Crystal; Space group; System; Method; Remark; VBM depth below vacuum [eV]; experimental value
monoclinic InGa4As5 (indium gallium arsenide); Cm; (010) face, 8.1 Å film; DFT (PBEsol); -; 4.96; -
MgCdZnTe3 (magnesium cadmium zinc telluride); -; (010) thin film, about 9 Å thick (on the ordered crystal's own axes); HSE06 hybrid DFT; -; 5.98; -
orthorhombic InAl2NP2; Imm2; (100) face, 9.4 Å film; r2SCAN+D4; -; 5.71; -
Sr2ScSbO6; -; (010) film, about 11 Å thick, with S for the outermost O; r2SCAN meta-GGA; -; 6.69; -
ZrI2 (zirconium iodide); -; neutral missing I atom (site 2 of 2) in a sheet, 36-atom cell; vdW-DF2; -; 4.17; -
tetragonal SrBe2PAs; I4mm; (100) face, 7.4 Å film; HSE03; doubtful: the cells may differ in a second way, such as a distortion that only some of them made, so their differences needn't come from the stated change; 4.67; -
monoclinic Ge2Sb2SeTe4; Cm; (010) face, 11.8 Å film; rMS-RPBEl; -; 4.57; -
monoclinic Na3HoCl6 (sodium holmium chloride); P2_1/c; (010) face, 7.2 Å film; HLE17; -; 8.41; -
monoclinic Pd2SeS3; P2_1; (100) face, 17.3 Å film; r2SCAN meta-GGA; -; 4.88; -
hexagonal In2AlAs3 (indium aluminum arsenide); P6_3mc; (10-10) face, 7.3 Å film; HSE06 hybrid DFT; -; 5.36; -
SnAu2F8 (tin gold fluoride); -; substitutional Hg impurity at the Au site in a sheet, 1 in 6; r2SCAN+rVV10; -; 8.65; -
AgCuAl2Se4; I-42m; (100) surface, 14.0 Å film; r2SCAN+D3(BJ); -; 5.69; -
monoclinic W2S3Se; P2_1/m; two-dimensional (2D) nanosheet, 1 layer; r2SCAN+D3(BJ); doubtful; 5.92; -
rhombohedral InGa4As3Sb2; R3m; (11-20) face, 4.2 Å film; DFT (PBEsol); -; 5.05; -
avogadrite (KBF4); Pnma; (100) face, 8.6 Å film; r2SCAN+rVV10; -; 8.62; -
HfSn2S6 (hafnium tin sulfide); -; two-dimensional (2D) nanosheet; HSE06 hybrid DFT; -; 7.58; -
monoclinic MgCd5Te6 (magnesium cadmium telluride); Cm; (010) face, 20.6 Å film; r2SCAN+D3(BJ)-ATM; -; 5.66; -
ZrSe2; R-3m; sheet, 2 layers; vdW-DF-cx; -; 5.66; ZrSe2 (P-3m1): ionisation energy 6.12 eV (single crystal, (001) face, photoemission)
monoclinic BaLaAgS3 (barium lanthanum silver sulfide); P2_1/m; (010) face, 8.5 Å film; BLYP; -; 4.18; -
FrCrSe2 (francium chromium selenide); -; (11-20) thin film, about 8 Å thick (on the ordered crystal's own axes); HISS; -; 4.02; -
cubic Ra2Sn intermetallic; Fm-3m; (111) face, 9.8 Å film; r2SCAN meta-GGA; -; 2.12; -
tetragonal ThOPo; P4/nmm; two-dimensional (2D) nanosheet, 2 layers; rVV10; -; 5.11; -
orthorhombic NaO (sodium oxide); Immm; (100) face, 12.5 Å film; HSEsol; -; 4.07; -
HgZn2S3; R3m; (11-20) surface, 7.8 Å film; WC; -; 6.03; -